compound & space group & case & method & remark & electron affinity [eV] & measured \\
\hline
alpha-GeS & - & two-dimensional (2D) nanosheet, 1 monolayer & vdW-DF-cx & - & 3.45 & GeS (Pnma): electron affinity 4.11 eV (photoemission ionisation energy minus band gap) \\
Ga$_3$PSb$_2$ & Imm2 & (100) face, 6.2 Å thick layer & r2SCAN & - & 4.71 & - \\
ordered MoS$_{1.5}$Se$_{0.5}$ & P2$_1$/m & two-dimensional (2D) nanosheet, 1 monolayer & LDA & doubtful & 4.15 & - \\
NaCl-type SrTe & - & (110) face, 14.0 Å thick layer & PBEsol & - & 2.72 & SrTe (Fm-3m): electron affinity 2.4 eV (temperature dependence of conductivity and thermionic emission) \\
lonsdaleite (C) & P63/mmc & (10-10) surface, 13.1 Å film, hydrogen-capped & PBE0@PBE & - & 0.49 & - \\
orthorhombic CaSnO$_3$ & - & (001) face, 11.2 Å thick layer & LDA & - & 4.93 & - \\
HfSnN$_2$Cl$_2$ & - & two-dimensional (2D) nanosheet & HSE06 & - & 5.14 & - \\
Ga3As2Sb & Cc & (010) surface, 7.1 Å film & HSE06@PBE & - & 3.62 & - \\
β-PbF$_2$ & - & (111) face, 3.5 Å thick layer & LDA & - & 3.71 & - \\
rock-salt PbTe & - & (110) face, 4.6 Å thick layer & PBE & - & 3.34 & PbTe (Fm-3m): electron affinity 4.7 eV \\
Sb$_2$S$_3$ & R$\bar{3}$m & two-dimensional (2D) nanosheet, 1 monolayer & HSE06 & - & 4.94 & - \\
TiSiC$_2$ & P3m1 & (11$\bar{2}$0) face, 8.1 Å thick layer & PBEsol & - & 3.40 & - \\
SnSSe & C2/m & two-dimensional (2D) nanosheet, 3L & HSE06@PBE & - & 5.07 & - \\
MgZn$_2$Se$_3$ & Imm2 & (010) face, 6.1 Å thick layer & TPSS & - & 3.76 & - \\
zinc-blende AlP & F-43m & (110) surface, 7.8 Å film & LDA & - & 4.56 & - \\
BiSb$_3$Te$_4$Se$_2$ & - & two-dimensional (2D) nanosheet & PBEsol & doubtful & 4.38 & - \\